Ba₃As₂P₄N₈O₆ in P1̄; DFT (PBEsol); ΔEf -1.43 eV/atom
AcLaTl₂Se₂S₂ in P2/m, +2.25% shear strain between [010] and [100]; r2SCAN meta-GGA; energy difference ΔE with respect to the unstrained lattice 1.238 meV atom⁻¹; stress in shear 0.550 GPa
In5GaAs2Sb4 in C2, +1.5% biaxial strain in the (001) plane; r2SCAN meta-GGA; softest optical mode frequency at q = 0 (negative if unstable) 44.41 1/cm
double perovskite Ca₃WO₆, +1.5% shear strain between [100] and [010]; HSE06 hybrid DFT; calculated direct band gap 4.904 eV
RbInO₂ in R3̄m, +3% uniaxial strain along [0001]; DFT-LDA; calculated direct band gap 2.035 eV
SiGe in P-6m2, +0.5% biaxial strain in the (0001) plane; r2SCAN meta-GGA; cell volume per atom 21.5 A^3/atom
Pb2LaS3 in P-3m1; r2SCAN meta-GGA; softest optical mode frequency at q = 0 (negative if unstable) 41.93 1/cm
BaCaZn₂In₂ in P3̄m1; HSE06 hybrid DFT; second-order elastic constant C33 61.61 GPa; second-order elastic constant C44 22.50 GPa; isotropic Poisson ratio (VRH) 0.201; isotropic aggregate VP 3.753 km s⁻¹; transverse sound velocity vt of the polycrystalline aggregate 2.295 km s⁻¹; elastic Debye temperature θD 249.1 K
Be₄ZrTi in Immm; HISS; calculated band gap 0.00 eV
Pd₇Ga in Fm3̄m; r2SCAN+SOC; ΔEf -0.25 eV/atom
GaAs in P42/mnm, +2.4% biaxial strain in the (001) plane; Tersoff (force field); cell volume per atom 24.5 A^3/atom [measured: unstrained GaAs (F-43m): volume 22.59 Å³/atom (diffraction)]
GaCl₃ in P1̄; rVV10; softest optical mode frequency at q = 0 (negative if unstable) 26.01 1/cm
CoAl₃ in Cmcm, on the lattice of AgAl3; DFT (PBEsol); calculated band gap 0.00 eV
Cs₃RbPd₂Te₂Se₂ in P1; r2SCAN meta-GGA; cell volume per atom 35.2 A^3/atom
Cu₂CdSnTe₄ in I4̄2m, +2.25% uniaxial strain along [100]; HSE06 hybrid DFT; calculated band gap 0.68 eV
GaAl₂N₃ in Imm2, -2% biaxial strain in the (001) plane; DFT (PBEsol); cell volume per atom 10.6 A^3/atom